Calculated properties

Q: What does LDA give for a neutral P vacancy (site 1 of 2) in Rb2P3 (Fmmm) (30-atom cell, P-rich) (remark: doubtful: it includes the strain energy of another functional's geometry)?
A: The defect formation enthalpy ΔHf is 1.3 eV.

Task: estimate the GGA-PBEsol result for the (010) facet of VNb₂Se₄ (C2/m, no. 12) (t_film = 5.2 Å) (remark: not the ground state).
Answer: DOS near EF (about ±0.2 eV) 0.609 states/eV per atom, spin polarisation of the electronic states near the Fermi level 26.69 % and largest local spin magnetic moment μ_spin 1.972 μ_B

Experiment gives bulk KTaO3 (Pm-3m) a band gap of 3.6 eV (powder, diffuse reflectance absorption spectroscopy).
Task: estimate the HISS result for the (010) surface of KTaO3 (C2/c) (10.6 Å film).
Answer: calculated bandgap energy 5.5 eV

Q: What does GAM give for a neutral vacant sodium site in Na₂ZrF₆ (sodium hexafluorozirconate(IV)) (P3̄1m, no. 162) (calculated in a cell of 27 atoms)?
A: The total magnetic moment per cell is 1 μ_B and the largest local spin magnetic moment μ_spin is 0.157 μ_B.

Q: What does GGA-PBEsol give for Ni₃Fe₅B₄ (Amm2, no. 38)?
A: The crystal density is 8.036 g/cm^3, the nearest-neighbor distance averaged over all atoms is 2.109 angstrom, the unit cell dimension a is 7.057 angstrom, the lattice constant b is 4.168 angstrom, the lattice parameter c is 7.004 angstrom and the mean Fe–neighbor distance (15 nearest neighbors) is 2.450 angstrom.

Q: What does HSE give for the (112̄0) facet of AlCaSiH (P3m1, no. 156) (t_film = 6.2 Å)?
A: The calculated bandgap energy is 0.9 eV.

Task: estimate the AM05 result for Pt2AuCu (P63/mmc).
Answer: DOS near EF (about ±0.4 eV) 0.629 states/eV per atom

Q: What does HISS give for the (100) facet of Ga₂Ti₂Y (I4/mmm, no. 139) (t_film = 8.0 Å) (remark: doubtful: it includes the strain energy of another functional's geometry)?
A: The surface formation energy is 1.6 J/m².